Calculated properties

Within r2SCAN, a randomly mixed alloy of Mn₀.₅Ta₀.₅B₂ (P6/mmm, no. 191) is found to have a cell volume per atom of 8.8 Å3/atom. Within r2SCAN, In3AlO6 (R-3) is found to have a cell volume per atom of 11.8 Å3/atom. Within r2SCAN, xenotime ErPO₄ is found to have a cell volume per atom of 11.6 Å3/atom. As measured, it has a volume of 11.73 Å³/atom (diffraction). Within r2SCAN, stannite-type Cu₂ZnSnSe₄ is found to have a cell volume per atom of 23.1 Å3/atom. Experimentally, it has a volume of 22.93 Å³/atom (diffraction). Within r2SCAN+rVV10, monoclinic Ag₂CdSnSeS₃ (Cm, no. 8) is found to have a cell volume per atom of 24.9 Å3/atom. monoclinic Ca₂FePtO₆ (P2₁/c, no. 14) was studied in r2SCAN, where its cell volume per atom equals 11.2 Å3/atom. Within r2SCAN+U, a randomly mixed alloy of LuNi₀.₃₇₅V₀.₆₂₅O₃ (Pnma, no. 62) is found to have a cell volume per atom of 10.8 Å3/atom. Within r2SCAN, EuPdH3 (Pm-3m) is found to have a cell volume per atom of 10.9 Å3/atom. In experiments on it, the volume is 10.98 Å³/atom (diffraction). orthorhombic NbCoRuPt (Pmmm, no. 47) was studied in r2SCAN, where its cell volume per atom equals 14.2 Å3/atom. Within r2SCAN+rVV10, a randomly mixed alloy of Cu₂ZnGeTe₃.₇₅S₀.₂₅ (I4̄, no. 82) is found to have a cell volume per atom of 26.2 Å3/atom. Within r2SCAN, cubic NiSbS (P2₁3, no. 198) is found to have a cell volume per atom of 17.4 Å3/atom. Experiment gives NiSbS (P213) a volume of 17.41 Å³/atom (diffraction). A random alloy of Bi1.8As0.2Te3 (R-3m) was studied in r2SCAN+rVV10, where its cell volume per atom equals 34.5 Å3/atom. monoclinic Ag₃F₅ (C2/m, no. 12) was studied in r2SCAN, where its cell volume per atom equals 14.9 Å3/atom. Within r2SCAN+rVV10, GdSeI (Pmmn) is found to have a cell volume per atom of 35.9 Å3/atom. Within r2SCAN, cubic ZrTe₃O₈ (Ia3̄, no. 206) is found to have a cell volume per atom of 15.4 Å3/atom. When it is measured, the volume is 15.06 Å³/atom (293 K, diffraction). Within r2SCAN, hexagonal ScCrC₂ (P6₃/mmc, no. 194) is found to have a cell volume per atom of 10.4 Å3/atom. trigonal ordered Hg₀.₅Cd₀.₅Te (P3m1, no. 156) was studied in r2SCAN+rVV10, where its cell volume per atom equals 34.7 Å3/atom. Within r2SCAN+rVV10, a randomly mixed alloy of Mo₀.₂₅In₀.₇₅P (F4̄3m, no. 216) is found to have a cell volume per atom of 24.2 Å3/atom. Within r2SCAN, a randomly mixed alloy of Sc₀.₅Y₁.₅Si₂O₇ (C2/m, no. 12) is found to have a cell volume per atom of 12.6 Å3/atom. Within r2SCAN+rVV10, a random alloy of CuAl0.125Ga0.875Te2 (I-42d) is found to have a cell volume per atom of 26.9 Å3/atom. Within r2SCAN, a random alloy of Ti3Si0.714Ge0.286C2 (P63/mmc) is found to have a cell volume per atom of 12.1 Å3/atom. Within r2SCAN, a randomly mixed alloy of Ti₀.₂₅Ru₀.₇₅ (P6₃/mmc, no. 194) is found to have a cell volume per atom of 14.1 Å3/atom. antiperovskite Sc3InN (Pm-3m) was studied in r2SCAN, where its cell volume per atom equals 17.7 Å3/atom. Measurements on it find a volume of 17.60 Å³/atom (diffraction). A randomly mixed alloy of Pt₃Ge₀.₇₅Ga₀.₂₅ (I4/mcm, no. 140) was studied in r2SCAN (remark: The cell didn't keep the structure that is given, since the atoms of one kind of site moved 0.19 Å together, so its values are those of a distorted form), where its cell volume per atom equals 15.3 Å3/atom. Within r2SCAN, a randomly mixed alloy of Au₀.₂₅W₀.₇₅ (Im3̄m, no. 229) is found to have a cell volume per atom of 16.3 Å3/atom. Within r2SCAN+rVV10, a randomly mixed alloy of Sb₁.₅₃₃As₀.₄₆₇Te₃ (R3̄m, no. 166) is found to have a cell volume per atom of 31.9 Å3/atom. A randomly mixed alloy of Y₀.₂₆₇Sc₀.₇₃₃S (Fm3̄m, no. 225) was studied in r2SCAN, where its cell volume per atom equals 18.6 Å3/atom. A randomly mixed alloy of Y₀.₈₇₅Gd₀.₁₂₅NbO₄ (C2/c, no. 15) was studied in r2SCAN, where its cell volume per atom equals 12.4 Å3/atom. A randomly mixed alloy of Mg₀.₆₂₅Zn₀.₃₇₅GeAs₂ (I4̄2d, no. 122) was studied in r2SCAN, where its cell volume per atom equals 23.9 Å3/atom. rhombohedral Ti₅Ga₂C₃ (R3̄m, no. 166) was studied in r2SCAN, where its cell volume per atom equals 12.9 Å3/atom. Within r2SCAN, a randomly mixed alloy of Cu₁.₇₅Ag₀.₂₅ZnSiS₄ (Pc, no. 7) is found to have a cell volume per atom of 18.3 Å3/atom. cubic Mg₃Ni₂₀P₆ (Fm3̄m, no. 225) was studied in r2SCAN, where its cell volume per atom equals 11.5 Å3/atom.